crystal; symmetry; system; method; remark; result; lab value
TaNbMo3; R3m, No. 160; [1-100] axis strained uniaxially by +3.6%; r2SCAN; -; "DOS near EF (about ±0.2 eV) 0.502 states/eV per atom; E_strained − E_unstrained 14.16 meV per atom; uniaxial stress σ (positive in tension) 7.194 GPa"; -
HfZrMo2O8; Pmmm; -; PBEsol; -; "mass per unit volume 7.948 g/cm3; ⟨dNN⟩ 2.144 Å; a 3.521 Å; b lattice parameter 4.967 Å; unit-cell parameter c 7.043 Å; average Mo-site bond length (4 nearest neighbors) 2.139 Å"; -
Li8PbO6; R-3, No. 148; [0001] axis strained uniaxially by +1.6%; PBEsol; -; volume per atom 9.3 Å³/atom; unstrained Li8PbO6 (R-3): volume 9.24 Å³/atom (diffraction)
KBiZr2O6; Pmm2, No. 25; [010] axis strained uniaxially by +3.6%; MACE-MPA-0 (machine-learned potential); -; "E_strained − E_unstrained 8.395 meV per atom; uniaxial stress σ (positive in tension) 4.739 GPa"; -
TaNbS5; P1, No. 1; -; r²SCAN+D3(BJ)-ATM; -; calculated VBM–CBM gap 0.54 eV; -
BaFe2P2I2; Immm, No. 71; -; PBEsol; doubtful: the cells may differ in a second way, such as a distortion that only some of them made, so their differences needn't come from the stated change; formation enthalpy -0.45 eV atom⁻¹; -
Au2Ni3In2; Cm; -; MACE-MPA-0 (machine-learned potential); -; bulk elastic modulus 90 GPa; -
MoWS4; P-6m2, No. 187; biaxial ε∥ = -1%, (0001) plane; PET-MAD-S 1.6+D3(BJ) (machine-learned potential); -; lowest optical-branch frequency at the BZ center (negative for an imaginary mode) 28.42 cm^-1; -
HfZrBr3Cl3; P31m; at 0.5 GPa; PBE+D3(BJ); -; volume per atom 27.6 Å³/atom; -
Si2GeO6; C222, No. 21; [100] axis strained uniaxially by -1%; PBEsol; -; average electron effective mass 0.54 m_e; -
full-Heusler CrCo2Al; -; -; PBE; -; magnetic moment per atom 0.75 Bohr magnetons per atom; saturation moment per atom 0.388 μB (ground state)
Sr2ZrTiO6; P4mm, No. 99; -; SCAN; -; calculated VBM–CBM gap 2.33 eV; -
delafossite CuRhO2; -; [1-100] axis strained uniaxially by +0.8%; PET-OMAD-S (machine-learned potential); -; volume per atom 11.5 Å³/atom; unstrained CuRhO2 (R-3m): volume 11.71 Å³/atom (diffraction)
NiGaZn2; P4/mmm; +1.5% biaxial strain in the (001) plane, other dimensions held; PBE; -; "DOS near EF (about ±0.2 eV) 0.409 states/eV per atom; average of the two in-plane principal stresses (tension taken as positive) 2.384 GPa"; -
PtCoFe6; R-3m, No. 166; -; PBEsol; -; formation enthalpy -0.02 eV atom⁻¹; -
FeTe; Cmme, No. 67; biaxial ε∥ = -1.2%, (001) plane; rev-vdW-DF2; -; calculated VBM–CBM gap 0.00 eV; -
ZrAl8; I4/mmm, No. 139; -; LDA; -; volume per atom 16.2 Å³/atom; -
Si3GeN4SeO; P1; P1 order with 42% unlike pairs; r2SCAN; doubtful: it includes the strain energy of another functional's geometry; formation enthalpy -1.12 eV atom⁻¹; -
Y3InN4; C2/c, No. 15; -; HSE06; doubtful: it includes the strain energy of another functional's geometry; E − E(C2/m order, 42% unlike pairs) -0.446 meV per atom; -
MgH2; Pnma; -; PET-OMat-S (machine-learned potential); -; volume per atom 8.3 Å³/atom; MgH2 (P42/mnm): volume 10.27 Å³/atom (diffraction)
SnSiO4; F-43m, No. 216; at 0.5 gigapascals; PBEsol; -; calculated Eg^dir 3.024 eV; -
LiNiSeTe; R3m, No. 160; at 12 gigapascals; AM05; -; "DOS near EF (about ±0.2 eV) 0.454 states/eV per atom; mean magnitude of the group velocity on the Fermi surface 4.885 10⁵ m/s"; -
RuCo3Si4; R3, No. 146; biaxial ε∥ = +2%, (0001) plane; PBE; -; relative change in the (0001) interplanar spacing -1.546 %; -
wurtzite CdSe; P63mc; +1.5% biaxial strain in the (0001) plane; Stillinger-Weber (force field); -; "E_strained − E_unstrained 4.283 meV per atom; average of the two in-plane principal stresses (tension taken as positive) 1.625 GPa"; -
Hf3WGe3Si5; P2, No. 3; in the unit cell of Ti3WGe3Si5; r2SCAN; -; "⟨dNN⟩ 2.542 Å; d_avg (Hf site to first-shell neighbours) 2.818 Å"; -
W2S3Se; P-3m1, No. 164; -; LDA; doubtful: it includes the strain energy of another functional's geometry; formation enthalpy -0.92 eV atom⁻¹; -
InSbAlAs3; Imm2, No. 44; -; r2SCAN; -; DOS near EF (about ±0.2 eV) 0.216 states/eV per atom; -
Pb2ZrTiO6; P4mm, No. 99; -3.6% biaxial strain in (110), no Poisson relaxation; PBE; -; calculated VBM–CBM gap 2.23 eV; -
ZrCo6Ge3Si3; P-6m2, No. 187; [1-100] axis strained uniaxially by +1.6%; LDA; -; volume per atom 12.0 Å³/atom; -
MgZnO2; P3m1, No. 156; -; GW (G₀W₀@PBE); -; calculated Eg^dir 3.056 eV; MgZnO2 (alloy, P63mc): band gap 4.5 eV (film)
In2GaYN4; I-4, No. 82; -; SevenNet-l3i5 (machine-learned potential); -; volume per atom 15.4 Å³/atom; -
CuAl3; P4/mmm, No. 123; -; MACE-MPA-0 (machine-learned potential); without LO-TO splitting; maximum zone-center phonon frequency (no LO-TO splitting) 269 cm^-1; -